First-principles data

Crystal, Space group, Case, Method, Volume [Å³/atom], lab value
HgGaI4, P-1, -, r2SCAN+D3(BJ)+SOC, 39.1, -
ordered BaS0.5Te0.5, "R-3m, no. 166", -, SOGGA, 36.0, -
BiNbO4, "C2/c, no. 15", -, r2SCAN+D3(BJ), 13.0, BiNbO4 (P-1): volume = 13.55 Å³/atom (diffraction)
V2MoCr, F-43m, +1.5% biaxial strain in the (001) plane, MS1, 13.5, -
ordered In0.25Ga0.75P0.25Sb0.75, "Pmm2, no. 25", -, DFT (PBEsol), 27.6, -
RaSr2Se3, "P-3m1, no. 164", -, vdW-DF2, 36.0, -
TaMo2N3, "R32, no. 155", -, MS-B86bl, 10.3, -
Ni2Co3Pd, "P-6m2, no. 187", under biaxial strain of -1.5% in the (11-20) plane, r2SCAN meta-GGA, 11.3, -